Simulation summary

* TaUC₂ (R-3m, #166): r²SCAN volume 12.9 Å³ per atom
* Hf3GaC2 (P63/mmc): r²SCAN volume 15.0 Å³ per atom
* Bi₄TlNa (Cmcm, #63): r2SCAN+rVV10 volume 31.0 Å³ per atom
* InScTe₃ (R-3m, #166): r2SCAN+rVV10 volume 33.6 Å³ per atom
* CoTb₇I₁₂ (R-3, #148): r2SCAN+rVV10 volume 36.4 Å³ per atom
* pyrochlore Os₂Bi₂O₇, no spin: r²SCAN volume 12.6 Å³ per atom
* W₂Si (I4/mcm, #140): r²SCAN volume 14.4 Å³ per atom
* Al₄Y₃ (Immm, #71): r²SCAN volume 23.1 Å³ per atom
* MoHfN₂ (Pnma, #62): r²SCAN volume 10.8 Å³ per atom
* Ti₄SiBi₂ (I4/mcm, #140): r²SCAN volume 19.5 Å³ per atom
* ordered Ba₂.₅Sr₀.₅Mo₂O₉ (C2, #5): HSE06 volume 14.7 Å³ per atom
* Fe₆HfGe₄Si₂ (P6/mmm, #191): r²SCAN volume 13.3 Å³ per atom
* Na4MnO4 (P-1): r²SCAN volume 13.2 Å³ per atom
* ScNi₄Y₇F₃₂ (Cm, #8): r2SCAN+U volume 12.8 Å³ per atom
* Ga4As3N (P-43m): r2SCAN+rVV10 volume 19.2 Å³ per atom
* NaH₈BC₄O₄ (C2/c, #15): r2SCAN+rVV10 volume 8.6 Å³ per atom [measured: volume = 9.01 Å³/atom (113 K, diffraction)]
* TaCsSBr₄ (C2, #5): HSE06+D3 volume 31.1 Å³ per atom
* Ga₃Hf₅ (P6₃/mcm, #193): r²SCAN volume 19.5 Å³ per atom [measured: volume = 19.48 Å³/atom (diffraction)]
* Zr4Rh2N (Fd-3m), no spin: r²SCAN volume 17.0 Å³ per atom
* HfAg₃F₇ (Cm, #8): r2SCAN+rVV10 volume 14.0 Å³ per atom
* wurtzite BeO: r²SCAN volume 6.8 Å³ per atom [measured: volume = 6.90 Å³/atom (diffraction)]
* WRu3Si2 (P4/mmm): r²SCAN volume 13.1 Å³ per atom
* Cu₂SrGeSe₄ (Ama2, #40): r2SCAN+rVV10 volume 23.5 Å³ per atom
* CaSnO3 (Pnma): r2SCANh volume 12.3 Å³ per atom [measured: volume = 12.42 Å³/atom (diffraction)]